Computed values

Calculations on AlTiRu4Nb2 [P4/mmm] (1/1 SL) with PBEsol yield a volume per atom of 14.6 A^3/atom.
With HSE06, we obtain for RuCoFeGe [F-43m] (1/1 SL) a volume per atom of 12.6 A^3/atom.
With PET-OMAD-S (machine-learned potential), we obtain for IrHfSi [Pnma] a volume per atom of 15.5 A^3/atom.
Calculations on ordered SnSbO2I0.5Cl0.5 [Amm2] with PBEsol (remark: doubtful: it relaxed to a cell whose proportions differ from the given one's by over 8%) yield a volume per atom of 19.2 A^3/atom.
Calculations on InNi2Pr [Pmma] with PBEsol yield a volume per atom of 17.8 A^3/atom.
With MACE-MPA-0 (machine-learned potential), we obtain for Co2ZrLaSiGe [P2/m] (1/1 SL) a volume per atom of 18.3 A^3/atom.
With r2SCAN, we obtain for Ag6Cu4ScZr [Pmn21] (2/2 SL) a volume per atom of 16.2 A^3/atom.
With PBEsol, we obtain for ordered Cd0.5Hg0.5S [R3m] a volume per atom of 25.2 A^3/atom.
Calculations on AlAgPd2 [P4/mmm] with r2SCAN+D3(BJ)-ATM yield a volume per atom of 14.9 A^3/atom.
With PBEsol, we obtain for L12 MnNi3 [Pm-3m] a volume per atom of 10.8 A^3/atom. In experiments on it, the volume is 11.60 Å³/atom (diffraction).
With r2SCAN, we obtain for AlRe2V2W [Imm2] (1/1 SL) a volume per atom of 14.8 A^3/atom.
With LDA, we obtain for Pd2S [P63/mmc] a volume per atom of 15.1 A^3/atom.
With r2SCAN, we obtain for ScGa2 [P6/mmm] a volume per atom of 17.6 A^3/atom. In the lab, ScGa2 (Imma) shows a volume of 18.06 Å³/atom (diffraction).
Calculations on ordered Rb0.5K0.5O [Aem2] (1/1 SL) with WC yield a volume per atom of 19.7 A^3/atom.
With PET-OMat-S (machine-learned potential), we obtain for Mn2HfAsP [Pmmn] (2/2 SL) a volume per atom of 14.1 A^3/atom.
Calculations on AgInSeTe [R3m] with PBEsol yield a volume per atom of 30.4 A^3/atom.